RbNaS in P4/nmm, +0.5% uniaxial strain along [001] by r2SCAN → volume 27.8 Å³ per atom [measured: unstrained RbNaS (P4/nmm): volume = 27.78 Å³/atom (diffraction)]
rhombohedral Na2PtI6 in No. 148, under uniaxial strain of +1.5% in the [11-20] direction by rVV10 (remark: without LO-TO splitting) → highest zone-center phonon frequency 163 cm⁻¹
zeta′-Au5Sn, uniaxially strained by +1.5% along [0001], zero transverse strain by PBEsol (remark: without LO-TO splitting) → highest zone-center phonon frequency 132 cm⁻¹
tetragonal In2SnS in No. 122, under uniaxial strain of +2.25% in the [110] direction by PBEsol → volume 30.8 Å³ per atom
hexagonal HfTa2Zr3N6 in No. 187 by optB86b-vdW → volume 11.4 Å³ per atom
tetragonal Ba2HfSe4 in No. 139, ε_biax = +1.5% in the (001) plane, all other strains zero by DD-RSH-CAM → calculated band gap 1.40 eV
cubic MgHf3N4 in No. 221, +2.4% shear deformation between [001] and [110] by r2SCAN → lowest optical phonon at the zone centre (negative if imaginary) 138.7 cm⁻¹
orthorhombic Y2AuCu in No. 38 by PBEsol (remark: without LO-TO splitting) → highest zone-center phonon frequency 159 cm⁻¹